DFT results

Pb3V2O8 (space group R-3m) by r2SCAN => theoretical band gap 3.35 eV
Au3Bi4Nd3 (space group I-43d, No. 220) by HSE06+D3 (remark: 4f levels left out) => theoretical band gap 0.80 eV
Ag16Al7DyGa8Te32 (space group I-4, No. 82) by HSE06 (remark: 4f levels left out) => theoretical band gap 1.66 eV
C2LaLiO6 (space group C2/c, No. 15) by G0W0 with spin-orbit coupling => theoretical band gap 8.60 eV
Ba2MgO9Ti3 (space group P4/mmm, No. 123) by HSE06 => theoretical band gap 3.25 eV
HgCdO2 (space group C2/m) by G0W0 with spin-orbit coupling => theoretical band gap 2.11 eV
NbO8Rb3 (space group I-42m, No. 121) by DD-r2SCANH with spin-orbit coupling => theoretical band gap 7.02 eV
HgSc16Ge7Se32 (space group P-43m) by HSEsol => theoretical band gap 0.89 eV
Lu2PtSi2 (space group C2/m, No. 12) by r2SCAN => theoretical band gap 0.00 eV
Ba3Mo2O9 (space group R-3m) by HSE06 => theoretical band gap 3.47 eV
HgO32Sn15Ti8 (space group Cm, No. 8) by r2SCANh => theoretical band gap 1.70 eV
Al5Mn3 (space group I4/mmm, No. 139) by r2SCAN => theoretical band gap 0.00 eV
HfNi4P2 (space group P4_2/mnm, No. 136) by r2SCAN => theoretical band gap 0.00 eV
LuNi2Ge2 (space group I4/mmm) by r2SCAN => theoretical band gap 0.00 eV
C3S2 (space group Cmce, No. 64) by HSE06 => theoretical band gap 2.43 eV
Ag8Cd4Se8Si3Te8Ti (space group C2, No. 5) by G0W0 with spin-orbit coupling => theoretical band gap 1.50 eV
GaInMgO4 (space group R3m, No. 160) by evGW0 => theoretical band gap 4.55 eV
Cu4Ge4Sr3 (space group Immm, No. 71) by r2SCAN => theoretical band gap 0.00 eV
Sr2SnO4 (space group Cmce) by DD-r2SCANH with spin-orbit coupling => theoretical band gap 5.99 eV; vs expt.: optical gap = 4.6 eV (roughly, at an unstated temperature, by optical absorption)
Ba4ZrN4 (space group P-1) by HSE06 => theoretical band gap 1.84 eV
AcSb (space group Fm-3m, No. 225) by HSE06 => theoretical band gap 0.11 eV
WGe2 (space group P6222) by HSE06 => theoretical band gap 0.00 eV
BeCdGe2P4 (space group I-42m, No. 121) by HSE06 => theoretical band gap 0.95 eV
B6Co12Y (space group R-3m, No. 166) by r2SCAN => theoretical band gap 0.00 eV